DFT results

PET-MAD-S 1.6 (machine-learned potential) predicts that InSiP (R3m) has a cell volume per atom of 23.7 Å3/atom. HSE06 predicts that In3GaAs3P (Pmm2) has a mean bond length at the As site for 4-fold coordination of 2.600 Å. r²SCAN predicts that lead(II) selenide (P2$_{1}$/m) (at 1.5 GPa) has a min. optical phonon freq. at Γ (imag. as negative) of 29.00 cm^-1. GGA-PBEsol predicts that Al$_{2}$Pt$_{2}$LaMg (P-3m1) has a min. optical phonon freq. at Γ (imag. as negative) of 70.20 cm^-1, a phonon-limited in-plane resistivity ρ$_{ab}$ at 300 K of 26.93 μΩ-cm, a phonon-limited resistivity along the c axis at 300 K of 56.80 μΩ-cm, an EPC constant λ of 0.675 and an electronic MFP λ$_{e}$ (T = 300 K) of 4.648 nm. LDA predicts that A15 IrMo$_{3}$ (at 7.5 GPa) (remark: without LO-TO splitting) has a highest-frequency Γ mode without LO–TO splitting of 313 cm^-1. GGA-PBEsol gives SrBa$_{5}$SSe$_{3}$Te$_{2}$ (Cm) a mean high-frequency relative permittivity of 5.732 and a directionally averaged long-wavelength refractive index of 2.394. PET-OMat-S (machine-learned potential) predicts that Cd3ZnTe4 (P3m1) has an elastic constant C$_{44}$ of 12.67 GPa, an isotropic Poisson ratio (VRH) of 0.322, a longitudinal wave velocity of the polycrystalline aggregate of 3.172 km/s, a transverse acoustic velocity v$_{T}$ in polycrystalline form of 1.627 km/s and an elastic-constant Debye temperature T$_{D}$ of 166.4 K. GGA-PBEsol predicts that Cu$_{2}$MgTe$_{2}$ (R-3m) has an elastic constant C$_{44}$ of 2.91 GPa. GGA-PBEsol gives Li7TaO6 (R3) (+2.4% uniaxial strain along [0001]) a min. optical phonon freq. at Γ (imag. as negative) of 183.0 cm^-1, a mean high-frequency relative permittivity of 3.482, a directionally averaged long-wavelength refractive index of 1.866 and a birefringence Δn (n$_{e}$ − n$_{o}$) of 0.065. GGA-PBEsol predicts that Au$_{2}$CaSi$_{2}$ (I4/mmm) has a phonon-limited in-plane resistivity ρ$_{ab}$ at 300 K of 15.14 μΩ-cm, a phonon-limited resistivity along the c axis at 300 K of 9.627 μΩ-cm, an EPC constant λ of 0.349 and an electronic MFP λ$_{e}$ (T = 300 K) of 11.96 nm. PET-OMAD-S (machine-learned potential) gives PbCa$_{4}$TeSe$_{4}$ (I4/m) a min. optical phonon freq. at Γ (imag. as negative) of 46.33 cm^-1. MACE-MPA-0 (machine-learned potential) gives Mo$_{5}$Sc (C2/m) a Voigt–Reuss–Hill shear modulus of 90.88 GPa, an E$_{Hill}$ of 243.6 GPa, an isotropic Poisson ratio (VRH) of 0.340, a longitudinal wave velocity of the polycrystalline aggregate of 6.502 km/s, a transverse acoustic velocity v$_{T}$ in polycrystalline form of 3.201 km/s and an elastic-constant Debye temperature T$_{D}$ of 421.4 K. SevenNet-0 (machine-learned potential) predicts that NiVBaP$_{2}$ (I-4m2) has a formation energy from the elements of -0.86 eV/atom. HLE17 predicts that MgScGaO4 (Imma) has a theoretical energy gap of 3.59 eV. MS-PBEl predicts that ordered Ba$_{1.5}$Sr$_{1.5}$BPO$_{3}$ (P-6m2) has a m$_{e}$* of 1.03 m_e. DD-PBE0 predicts that γ-lead tetragermanate has a theoretical min. direct gap of 6.324 eV. r2SCAN+D3(BJ) gives TiVRhGa (F-43m) a cell volume per atom of 14.2 Å3/atom. GGA-PBEsol gives RbSbCl3F (P1) a density of 3.019 g cm⁻³, an average nearest-neighbor distance of 2.468 Å, a unit cell dimension a of 4.693 Å, a unit-cell parameter b of 5.453 Å, a c-axis lattice parameter of 8.299 Å and an average Sb-site bond length (first coordination sphere) of 1.969 Å. vdW-DF3-opt1 gives HfNbSnS6 (R3) a cell volume per atom of 21.8 Å3/atom. r²SCAN gives Cu2CdSiS4 (I-42m) an elastic constant C$_{33}$ of 100.2 GPa, an elastic constant C$_{44}$ of 42.05 GPa, an isotropic Poisson ratio (VRH) of 0.329, a longitudinal wave velocity of the polycrystalline aggregate of 5.365 km/s, a transverse acoustic velocity v$_{T}$ in polycrystalline form of 2.707 km/s and an elastic-constant Debye temperature T$_{D}$ of 338.1 K. r²SCAN predicts that AlTi$_{2}$LaC (P4/mmm) (remark: doubtful: the cells may be in different spin or electronic states, so their differences needn't come from the stated change) has a DOS near E$_{F}$ (about ±0.2 eV) of 0.965 states/eV per atom. MACE-MPA-0+D3(BJ) (machine-learned potential) gives tetraarsenic triselenide (R-3m) (at 4.5 GPa) a cell volume per atom of 20.7 Å3/atom. GGA-PBEsol predicts that Al$_{2}$Ir$_{2}$La (I4/mmm) has a DOS near E$_{F}$ (about ±0.2 eV) of 0.510 states/eV per atom, a Voigt–Reuss–Hill shear modulus of 55.54 GPa, an E$_{Hill}$ of 145.2 GPa, an elastic constant C$_{11}$ of 201.8 GPa, an elastic constant C$_{12}$ of 104.4 GPa and an elastic constant C$_{13}$ of 85.45 GPa. GGA-PBEsol gives Zn$_{4}$Mg$_{3}$S$_{5}$Se$_{2}$ (R3m) a m$_{e}$* of 0.18 m_e. HSE06 predicts that ordered GeS$_{0.2}$Se$_{0.2}$Te$_{0.6}$ (Cm) (+2% biaxial strain in the (001) plane, other dimensions held) has a theoretical min. direct gap of 1.086 eV, a strain energy E$_{s}$ of 4.794 meV/atom and a mean in-plane stress (negative in compression) of 1.443 GPa. PET-MAD-S 1.6 (machine-learned potential) gives YScV2O8 (I-4) (-0.75% biaxial strain in the (001) plane) a strain energy E$_{s}$ of 1.165 meV/atom and a mean in-plane stress (negative in compression) of -2.261 GPa. EAM (force field) gives B11 AgTi (+1.6% uniaxial strain along [110]) a cell volume per atom of 17.7 Å3/atom. Experimentally, unstrained AgTi (P4/mmm) has a volume of 17.17 Å³/atom (diffraction). MACE-MPA-0 (machine-learned potential) predicts that ordered InAs$_{0.25}$P$_{0.25}$Sb$_{0.5}$ (I-4) has a compression modulus of 46 GPa. HSE06 predicts that CaMgTe2 (P-4m2) has a theoretical energy gap of 3.18 eV. LDA gives Sn$_{2}$SiS$_{2}$Se$_{4}$ (P3m1) (remark: doubtful: differences from other cells or methods may come from unequal k-meshes, smearings or other settings; without LO-TO splitting) a highest-frequency Γ mode without LO–TO splitting of 454 cm^-1. HSE06 gives ordered Sn$_{0.5}$Ge$_{0.5}$Te (Pm) (remark: doubtful: it includes the strain energy of another functional's geometry) an energy of mixing ΔE$_{mix}$ (reference states: GeTe and SnTe, both in space group P3m1) of 7.413 meV/atom. r2SCAN+D3(BJ) predicts that ordered Hf$_{0.5}$Ti$_{0.5}$S$_{0.25}$Se$_{1.75}$ (P3m1) has a min. optical phonon freq. at Γ (imag. as negative) of 16.63 cm^-1.